At the HSE06 level, platinum disulfide (PtS2) in No. 186 shows a theoretical smallest direct gap of 1.91 eV, a theoretical energy gap including spin-orbit interaction of 1.63 eV and a theoretical lowest direct bandgap including spin-orbit interaction of 1.95 eV. When PtS2 (P-3m1) is measured, the band gap is 0.7 eV (powder, quoted from Hulliger).
According to r2SCAN+U, As2Cu4O9 in No. 62 has a theoretical smallest direct gap of 1.98 eV.
At the r2SCAN+rVV10 level, CrPSe4 in P-1 shows a theoretical smallest direct gap of 1.14 eV.
At the HSE06 level, C18H10F2N2O4 in No. 2 shows a theoretical smallest direct gap of 2.27 eV and a theoretical energy gap including spin-orbit interaction of 2.15 eV.
According to HSE06, Nb2Ir2InSb in I-42d has a theoretical smallest direct gap of 0.97 eV, a theoretical energy gap including spin-orbit interaction of 1.00 eV and a theoretical lowest direct bandgap including spin-orbit interaction of 1.00 eV.
According to r2SCAN+rVV10, the barium silver telluride BaAg2Te2 in No. 164 has a theoretical smallest direct gap of 1.40 eV and a theoretical energy gap including spin-orbit interaction of 1.20 eV.
According to HSE06, ordered SrTe0.5S0.5 in No. 123 has a theoretical smallest direct gap of 2.72 eV, a theoretical energy gap including spin-orbit interaction of 2.48 eV and a theoretical lowest direct bandgap including spin-orbit interaction of 2.48 eV.
According to HSE06, AlAsGaP in No. 160 has a theoretical smallest direct gap of 2.10 eV and a theoretical energy gap including spin-orbit interaction of 2.02 eV.
At the HSE06 level, the dysprosium erbium indium telluride Dy2ErIn3Te6 in No. 12 (remark: 4f levels left out) shows a theoretical smallest direct gap of 0.87 eV.
At the HSE06 level, Cu3In3Se8Si in No. 81 shows a theoretical smallest direct gap of 1.43 eV and a theoretical energy gap including spin-orbit interaction of 1.39 eV.
At the HSE06 level, C6H18I4N2Pb in No. 14 shows a theoretical smallest direct gap of 2.81 eV, a theoretical energy gap including spin-orbit interaction of 2.02 eV and a theoretical lowest direct bandgap including spin-orbit interaction of 2.02 eV.
At the HSE06 level, C30H34N8O8 in No. 2 shows a theoretical smallest direct gap of 3.53 eV and a theoretical energy gap including spin-orbit interaction of 3.52 eV.
According to HSE06, C14H10ClN3Pt in No. 15 has a theoretical smallest direct gap of 2.64 eV, a theoretical energy gap including spin-orbit interaction of 2.60 eV and a theoretical lowest direct bandgap including spin-orbit interaction of 2.63 eV.
At the HSE06 level, C16H32N4O8S2 in No. 2 shows a theoretical smallest direct gap of 4.09 eV and a theoretical energy gap including spin-orbit interaction of 4.09 eV.
At the HSE06 level, CrO(OH) in Pmn21 shows a theoretical smallest direct gap of 4.58 eV.
According to HSE06, the rubidium chromium titanium sulfide Rb2CrTiS4 in No. 70 has a theoretical smallest direct gap of 1.65 eV.
According to HSE06, the francium mercury fluoride Fr3Hg2F7 in No. 139 has a theoretical smallest direct gap of 4.65 eV, a theoretical energy gap including spin-orbit interaction of 2.89 eV and a theoretical lowest direct bandgap including spin-orbit interaction of 4.41 eV.
At the HSE06 level, C8H8O6Zn in C2/c shows a theoretical smallest direct gap of 4.50 eV and a theoretical energy gap including spin-orbit interaction of 4.50 eV.
According to HSE06, CLaO in No. 12 has a theoretical smallest direct gap of 4.42 eV and a theoretical energy gap including spin-orbit interaction of 4.43 eV.
According to HSE06, C12H8O4Pb in No. 15 has a theoretical smallest direct gap of 2.81 eV, a theoretical energy gap including spin-orbit interaction of 2.73 eV and a theoretical lowest direct bandgap including spin-orbit interaction of 2.80 eV.
According to HSE06, Cl12ReTe2 in No. 2 has a theoretical smallest direct gap of 2.62 eV.
According to HSE06, Mg2Mn3O7 in P-1 has a theoretical smallest direct gap of 2.35 eV.
According to HSE06, the potassium technetium oxide K4TcO5 in No. 79 has a theoretical smallest direct gap of 2.33 eV.
At the HSE06 level, the cadmium ruthenium fluoride CdRuF6 in No. 148 shows a theoretical smallest direct gap of 2.38 eV.